Computed values

Crystal; Space group; Case; Theory; Remark; Result; experimental value
Co2Nb5; I4/mmm, tetragonal; -; DFT (PBEsol); -; "density of states within about 0.2 eV of the Fermi energy 1.197 states/eV per atom; Voigt–Reuss–Hill shear modulus 38.01 GPa; VRH Young's modulus 107.1 GPa; elastic constant C11 259.3 GPa; elastic constant C12 175.5 GPa; elastic constant C13 150.3 GPa"; -
Sn4Ge7C5; Pm; -; vdW-DF-C09; -; calculated Eg 0.00 eV; -
Mg2PN3; Cmc21; -1.2% uniaxial strain along [010]; DFT (PBEsol); -; mean atomic volume 10.8 A^3/atom; unstrained Mg2PN3 (Cmc21): volume = 10.87 Å³/atom (diffraction)
PbSrCu2Lu2S6; Amm2, orthorhombic; -; r2SCAN+rVV10; -; effective mass of electrons 0.64 m_e; -
K4CdCl6; R-3c; -1.5% biaxial strain in the (0001) plane; revM06; -; calculated Eg^dir 7.091 eV; -
AgCo7Ta4; R-3m, rhombohedral; uniaxially strained by -1% along [1-100]; r2SCAN meta-GGA; -; mean atomic volume 13.4 A^3/atom; -
GaIrTi; P63/mmc, hexagonal; -; MACE-MPA-0 (machine-learned potential); -; "Voigt–Reuss–Hill shear modulus 40.24 GPa; VRH Young's modulus 111.4 GPa; elastic constant C11 266.1 GPa; elastic constant C12 171.8 GPa; elastic constant C13 92.21 GPa; elastic constant C33 228.5 GPa"; -
V2ZrC2; Immm, orthorhombic; -; MS-B86bl; -; density of states within about 0.2 eV of the Fermi energy 0.366 states/eV per atom; -
Co3Ge2S2; R-3m, rhombohedral; -; DFT-LDA; doubtful: it includes the strain energy of another functional's geometry; formation energy from the elements -0.45 eV atom⁻¹; -
Al12Pt3Co; P4/mmm, tetragonal; -2.25% equibiaxial strain in (001), other strain components zero; r2SCAN meta-GGA; -; "average nearest-neighbor distance 2.647 angstrom; min. Pt–1NN distance 2.668 angstrom; longest center-to-vertex distance in the Pt coordination polyhedron 2.768 angstrom"; -
Sn2Au2Mg2Sr; R-3m, rhombohedral; -; DFT (PBEsol); -; density of states within about 0.2 eV of the Fermi energy 0.251 states/eV per atom; -
Ga2HfO5; Cmcm; -; DFT (PBEsol); -; mean atomic volume 12.0 A^3/atom; -
weberite-type NbGd3O7; C2221, orthorhombic; -; SevenNet-l3i5 (machine-learned potential); -; mean atomic volume 14.2 A^3/atom; -
V2ZrCo3; P4/mmm; -; MACE-MPA-0 (machine-learned potential); without LO-TO splitting; ω_max(Γ) 213 cm⁻¹; -
MgZn5Se6; P-62m; -; r2SCAN meta-GGA; -; mean atomic volume 23.1 A^3/atom; -
Ba2AgNiSb2; P-6m2; -; HSE06 hybrid DFT; doubtful: it includes the strain energy of another functional's geometry; formation energy from the elements -0.77 eV atom⁻¹; -
MnLi2Cl4; I-42m, tetragonal; (001) biaxial strain, ε = +2.4%; r2SCAN meta-GGA; -; magnetic moment 0.71 μB per atom; -
Ag3CrH6; C2/m; -; HSEsol; -; calculated Eg 0.90 eV; -
Ti2Co2SiGe; Pmc21; Pmc21 order with 67% unlike pairs; PET-OMat-S (machine-learned potential); -; configurational energy relative to the ordered Pmc21 structure containing 25% unlike pairs -1.619 meV per atom; -
Ga6Al2Y; P6/mmm, hexagonal; -; SevenNet-0 (machine-learned potential); -; bulk elastic modulus 61 GPa; -
Hg4PbS2Se3; Imm2, orthorhombic; -; PET-MAD-S 1.6 (machine-learned potential); -; mean atomic volume 30.0 A^3/atom; -
PtNi4; Immm; -; BEEF-vdW; doubtful: it includes the strain energy of another functional's geometry; formation energy from the elements -0.01 eV atom⁻¹; -
SnSi6C3Ge4; R3m, rhombohedral; -; PET-MAD-S 1.6 (machine-learned potential); -; "elastic constant C44 50.82 GPa; VRH Poisson's ratio 0.266; empirical-model Hv 8.769 GPa; speed of sound (longitudinal, polycrystalline) 6.536 km/s; transverse sound velocity vt of the polycrystalline aggregate 3.693 km/s; θD^el 474.7 K"; -
UPt2Sn; P63/mmc; -; DFT-LDA; -; magnetic moment 0.27 μB per atom; -